crystal & space group & system & theory & remark & top zone-centre optical mode [1/cm] & measured \\
\hline
YTlSe₂ & R-3m, rhombohedral & - & GGA-PBEsol & without LO-TO splitting & 197 & - \\
HgZn₃STe₃ & P3m1, trigonal & under biaxial strain of +0.8% in the (10-10) plane & GAM & without LO-TO splitting & 270 & - \\
Ba₂SeH₂ & I4/mmm, tetragonal & under biaxial strain of +0.5% in the (100) plane & PET-OMat-S+D3(BJ) (machine-learned potential) & without LO-TO splitting & 838 & - \\
AgInGa₄S₄Se₄ & P-42m, tetragonal & - & PET-OMAD-S (machine-learned potential) & without LO-TO splitting & 328 & - \\
RbRaF₆ & Pm-3, cubic & -1% uniaxial strain parallel to [001] & PET-MAD-S 1.6 (machine-learned potential) & doubtful: the cells may differ in a second way, such as a distortion that only some of them made, so their differences needn't come from the stated change; without LO-TO splitting & 263 & - \\
TiNb₅In₂ & I4/mmm, tetragonal & - & r²SCAN & without LO-TO splitting & 243 & - \\
Pt₇Ni₂ & P-31m, trigonal & under biaxial strain of +2.4% in the (11-20) plane & SevenNet-0 (machine-learned potential) & without LO-TO splitting & 185 & - \\
LaTi2PdIr & I4mm & - & r²SCAN & without LO-TO splitting & 273 & - \\
CsLiOsO₄ & I-4, tetragonal & - & r²SCAN & without LO-TO splitting & 898 & - \\
Ge7Si & Cm & +6.75% shear strain between [100] and [010] & GGA-PBEsol & without LO-TO splitting & 382 & - \\
PtIn4 & Pm-3m & - & GGA-PBEsol & without LO-TO splitting & 243 & - \\
2H-Si & - & +0.5% uniaxial strain parallel to [0001] & r²SCAN & without LO-TO splitting & 513 & unstrained Si (4-layer polytype, P63/mmc): highest zone-centre phonon = 516 cm⁻¹ (powder, Raman at room temperature) \\
CdMgS2 & Pmn21 & -2.4% uniaxial strain along [001] & r²SCAN & without LO-TO splitting & 353 & - \\
V₃N & P6₃22, hexagonal & keeping the Co₃N lattice & MACE-MPA-0 (machine-learned potential) & without LO-TO splitting & 802 & - \\
CuBiO₂ & C2/m, monoclinic & - & MACE-MPA-0 (machine-learned potential) & without LO-TO splitting & 603 & - \\
LaCuOTe & P4/nmm, tetragonal & - & HISS & without LO-TO splitting & 433 & - \\
beta-InSe & - & - & HSE06+D3 & without LO-TO splitting & 230 & highest zone-centre phonon = 227 cm⁻¹ (micro-Raman at room temperature) \\
CaHfGeO₅ & C2/c, monoclinic & - & r²SCAN & without LO-TO splitting & 870 & - \\
Ti₂NbAl₃ & Cmmm, orthorhombic & - & GGA-PBEsol & without LO-TO splitting & 320 & - \\
CdBe3S3Se & Pmm2 & +1.5% uniaxial strain along [100] & GGA-PBEsol & without LO-TO splitting & 603 & - \\
Ge₇C & Cm, monoclinic & - & r²SCAN & without LO-TO splitting & 622 & - \\
AgIn₂AsTe₂ & I-4m2, tetragonal & - & r²SCAN & without LO-TO splitting & 204 & - \\
V₃C₂Si & P6₃/mmc, hexagonal & - & PET-MAD-S 1.6 (machine-learned potential) & without LO-TO splitting & 683 & - \\
MnVF₆ & R-3, rhombohedral & - & PET-OMat-S (machine-learned potential) & without LO-TO splitting & 575 & - \\
Ag3AsS4 & I-42m & - & HSE06 & without LO-TO splitting & 386 & - \\
TiTe₂ & P6₃mc, hexagonal & - & LDA & without LO-TO splitting & 288 & - \\
RbScO₂ & P6₃/mmc, hexagonal & at 4.5 GPa & r²SCAN & without LO-TO splitting & 621 & - \\
TaNi & P4/nmm, tetragonal & under biaxial strain of +1.5% in the (001) plane & PET-MAD-S 1.6 (machine-learned potential) & without LO-TO splitting & 230 & - \\
Ir₆Zn₃Al₂Ga & Immm, orthorhombic & - & SevenNet-l3i5 (machine-learned potential) & without LO-TO splitting & 309 & - \\
PbAt₂ & P6₃mc, hexagonal & +2.4% uniaxial strain parallel to [11-20] & LDA & without LO-TO splitting & 113 & - \\
CdZnSSe & P3m1, trigonal & -2.4% biaxial (0001) strain at constant perpendicular cell length & GGA-PBEsol & without LO-TO splitting & 348 & - \\
Ba2FeAgO6 & Fm-3m & - & CHGNet 0.3.0 (machine-learned potential) & not the ground state; without LO-TO splitting & 542 & - \\